First-principles data

orthorhombic VZn₂O₄ (space group Imma, orthorhombic) by r²SCAN+D3(BJ)-ATM -> maximum site-projected spin moment 0.874 μB
rhombohedral SnCoF₆ (space group R3̄, rhombohedral), (101̄0) slab, 6.0 Å thick film by DFT (PBEsol) -> maximum site-projected spin moment 2.619 μB
trigonal FeIn₁₅Se₁₆ (space group P3m1, trigonal) by LDA+U -> maximum site-projected spin moment 3.565 μB
trigonal Cs₃Cl₂Br (space group P3̄m1, trigonal), S_Br, substituted fraction x = 1/4 by r2SCAN meta-GGA (remark: doubtful) -> maximum site-projected spin moment 0.909 μB
monoclinic Fe₂P₂O₇ (space group P2₁/c, monoclinic), (010) slab, 14.7 Å thick film by HSE06 hybrid DFT -> maximum site-projected spin moment 3.605 μB
monoclinic WCoSr₂O₆ by HISS -> maximum site-projected spin moment 2.699 μB; vs observed: ordered moment 2.35 μB (powder, for Co, 4 K, neutron diffraction)
tetragonal UNI (space group P4/nmm, tetragonal), isolated sheet, 2 layers thick by MS1 -> maximum site-projected spin moment 1.987 μB
monoclinic Ru₃Sr₂O₈ (space group C2/m, monoclinic), (110) slab, 16.2 Å thick film by r2SCAN meta-GGA -> maximum site-projected spin moment 1.309 μB
monoclinic CrClBr₂ (space group C2/m, monoclinic), isolated sheet, 2 layers thick by HSE06 hybrid DFT -> maximum site-projected spin moment 2.822 μB
tetragonal KH₄F₅ (space group I4₁/a, tetragonal), Se_F (3-fold site), substituted fraction x = 1/20 by B3LYP (remark: doubtful: the result may have an error that comes from the set-up or the analysis) -> maximum site-projected spin moment 0.145 μB
monoclinic VRb₂F₂Cl₄ (space group C2/m, monoclinic), (110) slab, 11.2 Å thick film by HSE06 hybrid DFT -> maximum site-projected spin moment 0.810 μB
VPtSe4, sheet by LDA+U -> maximum site-projected spin moment 1.306 μB
cubic FeCa₃O₄ (space group Pm3̄m, cubic) by HSEsol -> maximum site-projected spin moment 3.731 μB
monoclinic VSrSi₂O₇ (space group P2₁/m, monoclinic) by MS0 -> maximum site-projected spin moment 1.040 μB
Ca4MnHgO6 (space group C2/m) by DFT-LDA -> maximum site-projected spin moment 4.224 μB
monoclinic RhCs₄O₄ (space group C2/m, monoclinic) by PBEsol+SOC -> maximum site-projected spin moment 1.524 μB, largest magnitude of the atomic orbital moment μ_L 0.088 μB